First-principles data

Task: estimate the PW91 result for tetragonal Cu3Ir3V2 [P-4m2] (remark: doubtful: it includes the strain energy of another functional's geometry).
Answer: formation energy -0.12 eV/atom

Q: What does HSE03 give for trigonal ZnMgTe2 [P3m1]?
A: The calculated smallest direct gap is 2.042 eV.

Task: estimate the PET-OMat-S (machine-learned potential) result for cubic Sn5C3 [P-43m].
Answer: shear modulus (Hill average) 37.06 GPa, Young's modulus (Hill average) 95.94 GPa, elastic constant C11 116.2 GPa, elastic constant C12 58.53 GPa and elastic constant C44 43.85 GPa

Task: estimate the GGA-PBE result for orthorhombic GaB2As3 [Imm2] (biaxially strained by -0.5% in the (001) plane).
Answer: lattice constant a 3.571 Å, lattice constant b 10.78 Å, lattice constant c 5.189 Å, density 5.256 g/cm³, mean distance to the nearest neighbour 2.149 Å and shortest distance from B to its first shell of neighbours 2.100 Å

Task: estimate the LDA result for tetragonal Al9NiAgIr [P4mm].
Answer: volume 14.5 Å³/atom

Q: What does vdW-DF-cx give for face-centered cubic gold?
A: The density of states within about 0.2 eV of the Fermi level is 0.276 states/eV per atom, the mean Fermi velocity is 13.77 10⁵ m/s, the shear modulus (Hill average) is 38.80 GPa, the Young's modulus (Hill average) is 109.0 GPa, the elastic constant C11 is 213.5 GPa and the elastic constant C12 is 176.8 GPa.
Experiment gives it a shear modulus of 28 GPa (fcc, 293 K), a Young's modulus of 78 GPa (isotropic), a C11 of 192.44 GPa (single crystal, 296.5 K) and a C12 of 157 GPa (fcc, single crystal, 298 K).

Task: estimate the CHGNet 0.3.0 (machine-learned potential) result for BaPd2Sb2 [P4/mmm] (+1% biaxial strain in the (001) plane).
Answer: lowest optical phonon at the zone centre (negative if imaginary) -33.18 cm⁻¹

Task: estimate the GGA-PBEsol result for tetragonal Hg4MgSe5 [I-4m2].
Answer: density 7.138 g/cm³, mean distance to the nearest neighbour 2.634 Å, lattice constant a 4.335 Å, lattice constant c 30.24 Å and mean distance from the Se site to its 4 nearest neighbours 2.643 Å

Q: What does GGA-PBE give for eta-InCu2?
A: The calculated band gap is 0.00 eV.

Task: estimate the PET-MAD-S 1.6 (machine-learned potential) result for La5Pb3 [P63/mcm] (+1.2% biaxial strain in the (0001) plane).
Answer: volume 35.5 Å³/atom

Q: What does GGA-PBE give for tetragonal SnLiO3 [P4mm]?
A: The formation energy is -1.10 eV/atom.

Q: What does SevenNet-0 (machine-learned potential) give for orthorhombic HfSiO4 (hafnium orthosilicate) [Cmmm]?
A: The volume is 10.3 Å³/atom.
Measurements on HfSiO4 (I41/amd) find a volume of 10.73 Å³/atom (diffraction).